GeSeSn$_{2}$Te$_{2}$ in No. 164 (ε$_{biax}$ = -0.8% in the (0001) plane) was studied in PET-OMAD-S (machine-learned potential), where its strain energy per atom equals 0.557 meV per atom and its mean in-plane stress σ$_{∥}$ (positive = tensile) equals -0.412 GPa.

Within GGA-PBE, RuPtCu2Al8 in C2, #5 is found to have a volume of 15.5 Å3/atom.

Within HSE, In2AlAs2Sb in Imm2 (+2.4% uniaxial strain along [001]) is found to have a calculated minimum vertical band gap of 0.563 eV.

Within AM05, rock-salt AgBr in No. 225 (ε$_{biax}$ = -1% in the (111) plane) is found to have a min. optical phonon freq. at Γ (imag. as negative) of 83.32 cm-1.

A sheet of ZrSnSe2Te2 (+4.8% uniaxial strain along a shortest lattice vector, other dimensions held) was studied in GGA-PBE (remark: doubtful), where its density of states N(E) averaged over approximately E$_{F}$ ± 0.2 eV equals 0.339 states/eV per atom.

inverse perovskite Ba3PbO in Pm-3m was studied in LDA, where its bulk elastic modulus equals 43 GPa.

Within LDA, intermetallic PtAgPb in No. 74 is found to have a cell parameter a of 5.532 Å, a cell parameter along the b axis of 5.628 Å, a lattice parameter c of 7.398 Å, a density ρ of 14.71 g/cm^3, a nearest-neighbor distance averaged over all atoms of 2.804 Å and a min. Pb–1NN distance of 3.004 Å.

Within GGA-PBE, LiCuS (lithium copper sulfide) in No. 194 (+3% (0001) biaxial strain, out-of-plane dimension fixed) is found to have a harmonic average of the effective mass of holes over crystal directions of 0.243 m_e, a strain energy per atom of 18.81 meV per atom and a mean in-plane stress σ$_{∥}$ (positive = tensile) of 6.102 GPa.

Li$_{3}$FeN$_{2}$ (lithium iron nitride) in No. 72 was studied in r²SCAN, where its density of states N(E) averaged over approximately E$_{F}$ ± 0.4 eV equals 0.364 states/eV per atom, its spin polarisation of the electronic states near the Fermi level equals 31.58 % and its highest spin magnetic moment among all atomic sites equals 1.649 Bohr magnetons.

As$_{4}$BIn$_{3}$ in No. 6 (ε = +4.5% along [010], all other strain components zero) was studied in GGA-PBE, where its nearest-neighbor distance averaged over all atoms equals 2.417 Å, its min. B–1NN distance equals 2.101 Å and its maximum first-shell B–neighbour separation r$_{max}$ equals 2.458 Å.

NbS$_{3}$SeW in No. 156 (ε$_{biax}$ = +1% in the (0001) plane) was studied in GFN1-xTB (tight binding), where its calculated band-gap energy equals 0.00 eV.

When VSi2 (P6422) is measured, the volume is 12.82 Å³/atom (diffraction). VSi$_{2}$ (vanadium silicide) in No. 139 was studied in GGA-PBE, where its volume equals 12.8 Å3/atom.

Within GGA-PBE, ordered Cs$_{0.5}$Rb$_{0.5}$ScSe$_{2}$ in No. 12 (under uniaxial strain of -1% in the [001] direction) is found to have a harmonic average of the effective mass of holes over crystal directions of 0.395 m_e, a strain energy per atom of 0.538 meV per atom and a tension-positive uniaxial stress of -0.561 GPa.

As measured, Ge2Sb2Te5 (layered tetradymite-like, P-3m1) has a formation enthalpy of -96.16 kJ/mol (298 K, silver-saturated, extrapolated from 455-505 K, EMF of galvanic cells). Within LDA, Ge2Sb2Te5 in Cm is found to have a ΔH$_{f}$ of -0.06 eV atom⁻¹.

ordered Sb$_{2}$S$_{1.5}$Se$_{1.5}$ in No. 26 was studied in PBEsol+D3, where its effective mass of electrons equals 0.40 m_e.

When Br3CsPb (Pnma) is measured, the hole mass is 0.24 m_e (single crystal, angle-resolved photoelectron spectroscopy). Within r2SCAN+D3(BJ), cubic Br$_{3}$CsPb is found to have a harmonic average of the effective mass of holes over crystal directions of 0.168 m_e.

Within Stillinger-Weber (force field), ZnS in P63mc (+2.25% shear strain between [1-100] and [0001]) is found to have a strain energy per atom of 0.650 meV per atom and a shear stress τ of 0.478 GPa.

Within GGA-PBE, rhombohedral AlF$_{3}$ (remark: doubtful) is found to have a harmonic average of the effective mass of holes over crystal directions of 3.286 m_e.

Within GGA-PBEsol, VNbO$_{4}$ (vanadium niobium oxide) in No. 4 (under uniaxial strain of +1% in the [100] direction) is found to have a volume of 10.8 Å3/atom.

Mg$_{2}$ZnO$_{3}$ (magnesium zinc oxide) in No. 164 (ε$_{biax}$ = -1% in the (0001) plane) was studied in HSE06@PBE, where its calculated band-gap energy equals 5.36 eV.

Cd$_{3}$Mg$_{4}$O$_{7}$ (cadmium magnesium oxide) in No. 44 was studied in LDA, where its effective mass of electrons equals 0.23 m_e.

LiAgIn$_{2}$S$_{4}$ (lithium silver indium sulfide) in No. 82 was studied in GGA-PBEsol (remark: doubtful), where its ε(0) equals 9.3.

As measured, unstrained Zn3P2 (P42/nmc) has a volume of 18.59 Å³/atom (diffraction). Zn3P2 in Ia-3 (+3% biaxial strain in the (001) plane) was studied in PET-MAD-S 1.6+D3(BJ) (machine-learned potential), where its volume equals 18.3 Å3/atom.

In experiments on LuTaO4 (P2/c), the volume is 11.92 Å³/atom (diffraction). LuTaO4 in I41md was studied in SevenNet-0 (machine-learned potential), where its volume equals 12.9 Å3/atom.

ordered Ga$_{0.4}$Al$_{0.6}$N in No. 119 (external pressure of 6 GPa) was studied in PW91 (remark: doubtful), where its harmonic average of the effective mass of holes over crystal directions equals 0.689 m_e.

Within GGA-PBEsol, Ga3AlN4 in P-43m (+1% biaxial strain in the (001) plane) is found to have a strain energy per atom of 1.707 meV per atom and a mean in-plane stress σ$_{∥}$ (positive = tensile) of 2.517 GPa.

Within GGA-PBE, Cs2SiF6 in Fm-3m is found to have a VRH Poisson's ratio of 0.332, a polycrystalline P-wave velocity of 2.596 km s⁻¹, a transverse sound velocity v$_{t}$ of the polycrystalline aggregate of 1.301 km s⁻¹ and a θ$_{D}$ from elastic constants of 158.3 K.

La$_{3}$ScGe$_{3}$ (lanthanum scandium germanide) in No. 187 (external pressure of 1.5 GPa) was studied in LAK (remark: doubtful), where its density of states N(E) averaged over approximately E$_{F}$ ± 0.2 eV equals 0.208 states/eV per atom.

Within GGA-PBEsol, ordered Ba$_{0.5}$Ca$_{0.5}$MnO$_{3}$ in No. 225 (remark: not the ground state) is found to have a net spin moment of 0.60 Bohr magnetons per atom.

ordered Ta$_{0.5}$Nb$_{0.5}$N in No. 40 was studied in r²SCAN (remark: doubtful: it includes the strain energy of another functional's geometry), where its ΔH$_{f}$ equals -1.31 eV atom⁻¹.

wurtzite BN was studied in PET-MAD-S 1.6 (machine-learned potential), where its min. optical phonon freq. at Γ (imag. as negative) equals 462.7 cm-1.

Within LDA, W2SSe3 in P-6m2 (remark: doubtful: it includes the strain energy of another functional's geometry) is found to have a ΔH$_{f}$ of -0.65 eV atom⁻¹.